compound & space group & system & method & remark & result & measured \\
\hline
NiB (nickel monoboride) & Pnma & - & PET-OMAD-S (machine-learned potential) & without LO-TO splitting & highest Γ-point phonon frequency 782 cm^-1 & - \\
SnGe6Si & I-4 & +2% biaxial strain in the (001) plane & DFT (r2SCAN) & without LO-TO splitting & highest Γ-point phonon frequency 359 cm^-1 & - \\
ZrTe & P4/nmm & +2.4% biaxial strain in the (001) plane & PET-OMAD-S+D3(BJ) (machine-learned potential) & without LO-TO splitting & highest Γ-point phonon frequency 189 cm^-1 & - \\
Pb$_2$ZnMgAs$_4$ & I-4 & -1.2% uniaxial strain along [100] & DFT (PBEsol) & - & ΔE vs. the undeformed cell 0.409 meV/atom; axial stress under uniaxial loading (tensile positive) -0.394 GPa & - \\
ZnNaCsS$_2$ & I-4m2 & - & LDA+U & - & bulk elastic modulus 33 GPa & - \\
AgAu & P-6m2 & - & DFT (PBEsol) & - & computed band-gap energy 0.0 eV & - \\
Ni$_3$Sc$_2$Ca & P4/mmm & - & SevenNet-l3i5 (machine-learned potential) & without LO-TO splitting & highest Γ-point phonon frequency 242 cm^-1 & - \\
PtClBr3 & Cc & - & rVV10 & - & lowest zone-centre optic mode frequency (negative when imaginary) 40.36 cm^-1 & - \\
PtAu & Pmmn & - & DFT (PBEsol) & - & lowest zone-centre optic mode frequency (negative when imaginary) 69.85 cm^-1 & - \\
Zn$_2$BaN$_2$ & P-3m1 & - & DFT (PBEsol) & without LO-TO splitting & highest Γ-point phonon frequency 460 cm^-1 & - \\
InGa3P2As2 & R3m & +2.25% shear strain between [0001] and [1-100] & DFT (PBEsol) & without LO-TO splitting & highest Γ-point phonon frequency 357 cm^-1 & - \\
WMoGa$_2$O$_8$F$_2$ & P-4m2 & - & DFT (r2SCAN) & - & hole eff. mass (directional harmonic avg.) 2.256 mₑ; highest phonon frequency at q = 0 for the cell used in the calculation 1025 cm^-1 & - \\
Ti$_2$ZrS$_5$Se & Cm & - & r2SCAN+rVV10 & doubtful: the gap is so narrow that the bands may be inverted & effective mass of electrons 0.65 mₑ & - \\
Al$_4$Mo & I4/m & - & DFT (PBEsol) & doubtful: the cell is unstable against strain in DFT & stiffness matrix element C11 124.1 GPa; stiffness matrix element C12 169.5 GPa; stiffness matrix element C13 92.98 GPa; stiffness matrix element C33 202.0 GPa; stiffness matrix element C44 50.00 GPa & - \\
LuAlO$_3$ (lutetium orthoaluminate) & R-3c & - & hybrid DFT (HSE06) & - & computed band-gap energy 7.0 eV & - \\
Zr4C5 & I4/m & - & DFT (r2SCAN) & - & density ρ 5.424 g/cm³; mean NN distance 2.243 Å; lattice parameter a 7.530 Å; c-axis lattice parameter 4.589 Å; mean Zr-site bond distance (CN = 6) 2.326 Å & - \\
BiLu$_2$AsO$_8$ & C2 & +2.4% biaxial strain in the (001) plane, other dimensions held & DFT (PBEsol) & doubtful & ⟨ε$_∞$⟩ 5.464; direction-averaged n(0) 2.337 & - \\
ZnPdNiIn & F-43m & - & SevenNet-l3i5 (machine-learned potential) & - & stiffness matrix element C11 118.5 GPa; stiffness matrix element C12 132.5 GPa; stiffness matrix element C44 23.56 GPa & - \\
Ti2GeN & R-3m & - & DFT (PBEsol) & doubtful: the average over energy may be far from the value at the Fermi level itself, and can even change the other way & density of states N(E) averaged over approximately E$_F$ ± 0.2 eV 0.620 states/eV per atom & - \\
Pt$_3$Ti$_5$ & Im-3m & on the lattice of Ti5Rh3 & DFT (PBEsol) & - & density of states N(E) averaged over approximately E$_F$ ± 0.2 eV 0.838 states/eV per atom & - \\
AlSc$_2$P & Cmcm & - & PET-OMat-S (machine-learned potential) & - & polycrystalline shear modulus in the Voigt-Reuss-Hill approximation 46.15 GPa; isotropic Young's modulus in the Voigt–Reuss–Hill (VRH) scheme 116.1 GPa; Voigt-Reuss-Hill Poisson ratio ν$_{VRH}$ 0.258; polycrystalline longitudinal elastic wave velocity v$_l$ 6.787 km s⁻¹; polycrystalline transverse sound velocity 3.877 km s⁻¹; Debye temperature Θ$_D$ from the average sound velocity 472.6 K & - \\
SrS$_3$ (strontium trisulfide) & Pc & - & r2SCAN+D3(BJ)-ATM & doubtful: it includes the strain energy of another functional's geometry & enthalpy of formation -1.3 eV atom⁻¹ & - \\
CuPt$_2$Mo & P4/mmm & - & EAM (force field) & without LO-TO splitting & highest Γ-point phonon frequency 209 cm^-1 & - \\
Ga$_2$Se$_2$S & Cm & - & PET-MAD-S 1.6 (machine-learned potential) & - & volume 26 A^3/atom & - \\
Cu$_2$PdHf$_2$ & I4/mmm & - & hybrid DFT (HSE06) & - & computed band-gap energy 0.0 eV & - \\
In$_2$Pd$_2$Sc & P-3m1 & - & DFT-LDA & - & density of states N(E) averaged over approximately E$_F$ ± 0.2 eV 0.351 states/eV per atom & - \\
B2 CoFe & Pm-3m & -2.4% biaxial strain in the (110) plane & hybrid DFT (HSE06) & - & volume 11 A^3/atom & unstrained CoFe (Pm-3m): volume 11.66 Å³/atom (diffraction) \\
Zn$_2$SiGeSe$_6$ & R3 & - & optB86b-vdW & doubtful: it includes the strain energy of another functional's geometry & enthalpy of mixing ΔH$_{mix}$ from the R-3 end members ZnGeSe$_3$ and ZnSiSe$_3$ 0.556 meV/atom & - \\
Ba3NiO4 & R-3c & +1.2% uniaxial strain along [11-20] & HSEsol & - & volume 18 A^3/atom & - \\
SnAgNiPd & I-4m2 & - & DFT (PBEsol) & - & enthalpy of formation -0.2 eV atom⁻¹ & - \\
Ni$_2$W & Immm & on the lattice of WPt2 & SevenNet-0 (machine-learned potential) & without LO-TO splitting & highest Γ-point phonon frequency 132 cm^-1 & - \\
Cs2Li4Br3Cl3 & I222 & - & PET-OMAD-S (machine-learned potential) & - & bulk elastic modulus 20 GPa & - \\